Simulation summary

With DD-RSH-CAM with spin-orbit coupling, we obtain for sillenite-type Bi12O20Ti a calculated energy gap of 3.78 eV. As measured, it has a band gap of 3.1 eV (optical absorption edge).
With r²SCAN, we obtain for intermetallic Sr3CuZn2 in No. 62 a calculated energy gap of 0.00 eV.